At the DFT (PBE) level, HgCdSe2 (space group P3m1) (at 4 GPa) shows a ΔV/V of -7.317 %.
At the MACE-MPA-0 (machine-learned potential) level, C2Ge2Si3Sn (space group P3m1, no. 156) shows a bulk modulus B of 84 GPa.
At the Stillinger-Weber (force field) level, Cd2SSe (space group P-4m2) shows a lowest optical phonon frequency at Γ (imaginary shown as negative) of 118.1 cm^-1.
According to DFT (r2SCAN), AgMn3Ni2P3 (space group Amm2, no. 38) (biaxially strained by +1.6% in the (001) plane) has a N(E) within ~0.2 eV of EF of 0.598 states/eV per atom, an electron spin polarization in an energy window around EF of -28.37 % and a maximum local spin moment of 3.400 Bohr magnetons.
According to SevenNet-l3i5 (machine-learned potential), As2Mg2Sr (space group P-3m1, no. 164) has an atomic volume of 26 Å3/atom.
At the WC level, zinc-blende SiSn shows an energy relative to the P3m1 phase of 20.07 meV/atom.
At the rev-vdW-DF2 level, SnZnSe2 (space group R-3m) (remark: doubtful: the gap is so narrow that the bands may be crossed or inverted) shows a calculated minimum direct band gap of 0.261 eV.
At the HSE06@PBE level, CdO6PbS2 (space group Pm, no. 6) (+3% uniaxial deformation along [001]) shows a calculated Eg of 4.0 eV.
According to optB86b-vdW, C5SiSn6 (space group Cm, no. 8) (pressurized to 6 GPa) has a calculated Eg of 0.0 eV.
At the DFT (PBE) level, BaCuFeO5Y (space group P4mm, no. 99) (biaxially strained by -0.5% in the (001) plane) shows a N(E) within ~0.2 eV of EF of 0.187 states/eV per atom, a maximum local spin moment of 3.284 Bohr magnetons and a strain energy of 0.721 meV/atom.
According to DFT (PBEsol), AlAs3La2 (space group P-6m2, no. 187) has an atomic volume of 25 Å3/atom.
According to DFT (PBEsol), W3MoGeSi7 (space group Cm) (+3.6% biaxial strain in the (001) plane) has a N(E) within ~0.4 eV of EF of 0.165 states/eV per atom, a strain energy of 51.85 meV/atom and an average of the two in-plane principal stresses (tension taken as positive) of 15.83 GPa.
At the DFT (PBE) level, CuFeP (space group P-62m, no. 189) shows a heat of formation of -0.1 eV atom⁻¹.
At the revTPSS level, SnSiO4 (space group Cmmm) (-1.5% biaxial strain in the (001) plane) shows a strain energy of 6.483 meV/atom and an average of the two in-plane principal stresses (tension taken as positive) of -6.701 GPa.
When SiZr (Cmcm) is measured, the volume is 17.49 Å³/atom (diffraction). At the DFT (PBEsol) level, SiZr (space group Cmmm, no. 65) shows an atomic volume of 18 Å3/atom.
According to DFT (r2SCAN), HfNbO8Ti2 (space group Cmm2, no. 35) has a magnetic moment per atom of 0.1 μ_B/atom.
According to DFT (PBEsol), a sheet of TiSSe (on the lattice of ZrSSe) has an IP of 5.9 eV.
At the EAM (force field) level, Fe9NiPdPt (space group Amm2, no. 38) shows a lowest optical phonon frequency at Γ (imaginary shown as negative) of 55.93 cm^-1.
At the DFT (PBE) level, Co9NbTaTi (space group Amm2, no. 38) (-4.5% uniaxial deformation along [001]) shows a distance from Ti to its farthest first-shell neighbor of 2.560 angstrom and a mean lateral strain ε_lat of 0.665 %.
At the rSCAN level, CeHf2KO6 (space group Amm2, no. 38) (pressurized to 15 GPa) shows a maximum local spin moment of 0.961 Bohr magnetons.
According to DFT (PBEsol), PdAuAg6 (space group P4/mmm) (-1.6% biaxial strain in the (001) plane) has an atomic volume of 16 Å3/atom.
According to DFT (PBEsol), Ni4SiGe3 (space group Pm) has a heat of formation of -0.4 eV atom⁻¹.
According to DFT-LDA, N6Nb2Ti3Zr (space group P4/mmm, no. 123) (+3% uniaxial deformation along [100]) has a N(E) within ~0.4 eV of EF of 0.457 states/eV per atom.
According to PBE+D3(BJ), W2Mo2Se3Te5 (space group Pm) has a N(E) within ~0.4 eV of EF of 0.336 states/eV per atom.
In experiments on Ag (P63/mmc), the volume is 17.81 Å³/atom (diffraction). According to EAM (force field), hcp Ag (space group P63/mmc) (started as hcp) has an atomic volume of 17 Å3/atom.
According to DFT (PBEsol), CeTi (space group R-3m) has a heat of formation of 0.3 eV atom⁻¹.
At the DFT (PBE) level, Ba2O9SnSrZr2 (space group P3m1, no. 156) (biaxially strained by +2% in the (0001) plane) shows an average electron effective mass of 0.79 m_e.
At the LDA (VWN) level, HfZrSe4 (space group Cmmm) (remark: doubtful: it includes the strain energy of another functional's geometry) shows an energy relative to the P-4m2 phase of -109.3 meV/atom.
According to SevenNet-l3i5 (machine-learned potential), O6PbSnTi2 (space group P4/mmm, no. 123) has a heat of formation of -2.2 eV atom⁻¹.
According to DFT (PBEsol), Ga3Al2Sb5 (space group R3m) (+1.5% uniaxial strain along [1-100]) has a length of lattice vector a of 4.383 angstrom, a unit cell dimension c of 52.96 angstrom, a ρ_calc of 4.977 g/cc, an average nearest-neighbor distance of 2.655 angstrom, a shortest bond length from Sb to its first coordination sphere of 2.645 angstrom and a distance from Sb to its farthest first-shell neighbor of 2.675 angstrom.
According to PBE+D3(BJ), SbVSe4 (space group P63/mmc) has a magnetic moment per atom of 0.2 μ_B/atom.
In experiments on O5V2 (Pmmn), the volume is 12.80 Å³/atom (292 K, diffraction). According to PBE+D3(BJ), shcherbinaite (O5V2) has an atomic volume of 13 Å3/atom.